Calculations on InGa$_3$Al$_2$N$_6$ in #115 with r2SCAN meta-GGA yield a mean electronic dielectric constant ε$_∞$ of 5.526.

Calculations on PtNiGeSi in Pmn21 (+2.4% biaxial strain in the (100) plane, other dimensions held) with SCAN (remark: doubtful: the k-mesh, or the interpolation on it, may be too coarse) yield an electronic DOS in a window of about ±0.2 eV centered on the Fermi energy of 0.325 states/eV per atom.

Calculations on ordered KI$_{0.5}$Br$_{0.5}$ in #123 with RPBE (remark: doubtful) yield a hole effective mass m$_h$* harmonically averaged over directions of 0.952 mₑ.

Calculations on Si$_3$C in #160 (under an applied pressure of 5 GPa) with GGA-PBEsol yield a mean atomic volume of 14 Å³ per atom.

With TPSS, we obtain for Sr$_2$HfPbO$_6$ in #123 (remark: doubtful: the pseudopotential, basis or grid may have caused an error) a calculated band gap of 1.0 eV.

Calculations on SrAuAs in #194 (-3% (10$\bar{1}$0) biaxial strain) with r2SCAN meta-GGA yield a strain energy per atom of 17.49 meV per atom and a half-trace of the in-plane stress tensor (compression negative) of -3.915 GPa.

Calculations on MgHf$_2$O$_5$ in #63 with MACE-MPA-0 (machine-learned potential) yield an E$_{form}$ of -3.5 eV atom⁻¹.

Calculations on ordered W$_{0.75}$Mo$_{0.25}$S$_2$ in #44 (+1.6% (010) biaxial strain) with PBE+D3(BJ) yield a d$_{max}$ from S to its first coordination shell of 2.419 Å and a relative change in the (010) interplanar spacing of -0.518 %.

With PET-OMAD-S (machine-learned potential), we obtain for WMo3N4 in P63mc (at 7.5 GPa) a mean atomic volume of 10 Å³ per atom.

Calculations on Cs in Fm-3m with GGA-PBEsol yield a K$_0$ of 2 GPa. Experiment gives Cs (Im-3m) a bulk modulus of 2.1 GPa (corrected to 0 K and for zero-point phonon effects).

With GGA-PBE, we obtain for Mg$_4$Zn$_3$O$_7$ in #166 a calculated band gap of 1.8 eV.

With GW (G0W0 from PBEsol), we obtain for WMoTe4 in P-6m2 (at 4 GPa) a calculated E$_g$ (direct) of 1.094 eV.

Calculations on SbZn$_3$ in #221 with r2SCAN+rVV10 yield an electronic DOS in a window of about ±0.2 eV centered on the Fermi energy of 0.306 states/eV per atom and an average electron speed at the Fermi level of 12.71 10⁵ m/s.

Calculations on WMo$_2$N$_3$ in #12 (uniaxial strain ∥ [001]: +2.4%) with GGA-PBEsol yield a d$_{max}$ from W to its first coordination shell of 2.174 Å and an average transverse strain of -0.631 %.

With HSE06@PBE, we obtain for ordered Ge$_{0.5}$Si$_{2.5}$N$_4$ in #82 (+0.8% (001) biaxial strain) a calculated band gap of 5.0 eV.

Calculations on Si$_2$GeO$_6$ in #21 (+2% (100) biaxial strain) with GGA-PBEsol yield a CBM effective mass of 0.54 mₑ.